First-principles data

## Al3P2As (space group P3m1, no. 156), uniaxial strain ∥ [0001]: +0.75%
SevenNet-0 (machine-learned potential) results
volume: 21.7 Å^3/atom

## Al2ScLaO6 (space group I-42m, no. 121)
CHGNet 0.3.0 (machine-learned potential) results
volume: 10.4 Å^3/atom

## α-silicon nitride (space group P31c, no. 159)
GFN1-xTB (tight binding) results
volume: 11.4 Å^3/atom
lab value: volume = 10.49 Å³/atom (diffraction)

## zincblende copper(I) chloride, uniaxial strain ∥ [110]: +4.5%
GGA-PBEsol results
volume: 18.7 Å^3/atom
lab value: unstrained CuCl (F-43m): volume = 19.90 Å³/atom (diffraction)

## orthorhombic silicon diselenide, -0.5% biaxial strain parallel to (100)
SevenNet-0+D3(BJ) (machine-learned potential) results
remark: doubtful: it relaxed to a cell whose proportions differ from the given one's by over 8%
volume: 26.5 Å^3/atom
lab value: unstrained SiSe2 (Ibam): volume = 28.28 Å³/atom (diffraction)

## AlInPSb (space group R3m, no. 160)
GGA-PBEsol results
volume: 27.2 Å^3/atom

## rocksalt aluminum nitride, P = 6 GPa
GGA-PBEsol results
volume: 8.1 Å^3/atom
lab value: AlN (P63mc) at ambient pressure: volume = 10.43 Å³/atom (diffraction)

## Hg2STe (space group P-4m2)
MACE-MPA-0 (machine-learned potential) results
volume: 32.0 Å^3/atom